DFT results

When Cs2SnI6 in Fm-3m (-1% uniaxial strain along [001]) is calculated with PET-OMAD-S+D3(BJ) (machine-learned potential) (remark: without LO-TO splitting), the highest-frequency Γ mode without LO–TO splitting is 168 cm⁻¹. We ran AM05 on orthorhombic PdTi martensite and found that its cell volume per atom is 15.1 A^3/atom. In the lab, PdTi (Pm-3m) shows a volume of 16.08 Å³/atom (diffraction). When a sheet of ZrPtS2Se2 is calculated with r2SCAN (remark: doubtful), the E_vac − E_CBM is 5.33 eV. We ran MACE-MPA-0 (machine-learned potential) on LaFe3Sn2 in P6/mmm (+0.8% biaxial strain in the (0001) plane) and found that its cell volume per atom is 19.4 A^3/atom. When CdHg4S5 in R3m is calculated with PET-MAD-S 1.6 (machine-learned potential), the elastic modulus C44 is 10.33 GPa. We ran PBE on Sc2ZrAs2Se2 in Pmmm (+4.5% biaxial strain in the (010) plane) and found that its mean density of states in a window of roughly ±0.2 eV centred on E_F is 0.457 states/eV per atom. We ran LDA on indium nitride (InN) in F4̄3m and found that its Debye temperature derived from elastic moduli is 378.3 K. In experiments on InN (wurtzite, P63mc), the Debye temperature is 660 K (calorimetric, calorimetry). When technetium dioxide (TcO₂) in I4₁/amd is calculated with MACE-MPA-0 (machine-learned potential), the formation energy per atom is -1.38 eV/atom. Experimentally, TcO2 (P21/c) has a formation enthalpy of -1.49 eV/atom. When Ni₃PdGe₄ in P2₁/m is calculated with MACE-MPA-0 (machine-learned potential) (remark: without LO-TO splitting), the highest-frequency Γ mode without LO–TO splitting is 254 cm⁻¹. When iron diboride (FeB₂) in Pnma is calculated with GW (G0W0@PBE), the calculated E_g^dir is 0.758 eV. We ran PBEsol on Tl₄AsF in R3̄m (+2% axial strain in the [112̄0] direction) (remark: doubtful) and found that its mean density of states in a window of roughly ±0.2 eV centred on E_F is 0.373 states/eV per atom. We ran PBE on Hf₃Sr₂BaO₉ in Cmmm (remark: doubtful) and found that its directional harmonic mean hole mass ⟨1/m_h*⟩⁻¹ is 1.250 mₑ. We ran PBEsol on W₃ZrC₄ in R3̄m and found that its crystal density is 13.34 g cm⁻³, its mean nearest-neighbour distance is 2.185 angstrom, its cell parameter a is 3.122 angstrom, its unit-cell edge length c is 30.56 angstrom and its mean bond length between the W site and its 6 nearest neighbours is 2.179 angstrom. When CuAu-ordered Ga₂AsP (biaxially strained by -4.5% in the (001) plane) is calculated with PBEsol, the cell parameter a is 3.746 angstrom, the unit-cell edge length c is 5.763 angstrom, the crystal density is 5.037 g cm⁻³, the mean nearest-neighbour distance is 2.348 angstrom, the shortest As–neighbor distance in the first coordination shell is 2.395 angstrom and the longest As–neighbour distance in the first coordination sphere is 2.395 angstrom. When PtSeTe in P3m1 is calculated with rev-vdW-DF2, the mean density of states in a window of roughly ±0.2 eV centred on E_F is 0.334 states/eV per atom, the average Fermi velocity is 4.931 10⁵ m/s, the G_Hill is 33.54 GPa, the Hill Young's modulus E_H is 84.61 GPa, the elastic modulus C11 is 158.2 GPa and the elastic modulus C12 is 52.30 GPa. When Pb₃Si in P3m1 is calculated with PBEsol, the bulk modulus K is 34 GPa. When wurtzite GaAs in P63mc (+0.75% uniaxial strain along [0001]) is calculated with bond-order (force field), the lowest optical-branch frequency at the BZ center (negative for an imaginary mode) is 93.55 cm⁻¹. We ran r2SCAN on V₃Ta₅N₈ in Fmm2 (shear strain of +1.12% between the [001] and [100] directions) and found that its mean nearest-neighbour distance is 2.147 angstrom, its shortest N–neighbor distance in the first coordination shell is 2.131 angstrom and its longest N–neighbour distance in the first coordination sphere is 2.214 angstrom. We ran PBEsol on NbHfN₂ in P6̄m2 and found that its mean density of states in a window of roughly ±0.2 eV centred on E_F is 0.342 states/eV per atom and its average Fermi velocity is 4.639 10⁵ m/s. We ran SevenNet-0 (machine-learned potential) on NbZrPb₂O₆ in P4/mmm (biaxially strained by +1% in the (001) plane) and found that its E(ε) − E(0) is 2.761 meV per atom and its mean in-plane stress (negative in compression) is 3.009 GPa. We ran rev-vdW-DF2 on HfWS3Se in P3m1 (on the lattice of HfZrS3Se) and found that its mean nearest-neighbour distance is 2.546 angstrom and its mean bond length between the W site and its 6 nearest neighbours is 2.505 angstrom. We ran PW91 on Cu₂Ni₃Co₂ in R3m and found that its mean density of states in a window of roughly ±0.2 eV centred on E_F is 1.032 states/eV per atom, its spin polarization near the Fermi level is -65.48 % and its maximum site-projected spin moment is 1.759 μB. We ran PBE on NbTa₃N₄ in P3m1 and found that its cell volume per atom is 13.2 A^3/atom. We ran HSE06@PBE on AlAgAs₂P₂ in C2 and found that its calculated energy gap is 1.66 eV.